Simulation summary

1. 2H delafossite CuAlO₂: PBEsol+D3(BJ) direction-averaged optical dielectric constant 5.677, static refractive index n(0) averaged over directions 2.383, birefringence Δn (ne − no) -0.347 [experimental value: CuAlO2 (R-3m): electronic permittivity = 3.6 (single crystal, along c, refractive index from interference fringes)]